{"compound": "β-K2Hg3Ge2S8", "system": "+1.5% strain applied along the [100] axis", "method": "GGA-PBEsol", "volume [Å³ per atom]": 25.9, "expt.": "unstrained K2Hg3Ge2S8 (C2): volume = 25.76 Å³/atom (293 K, diffraction)"}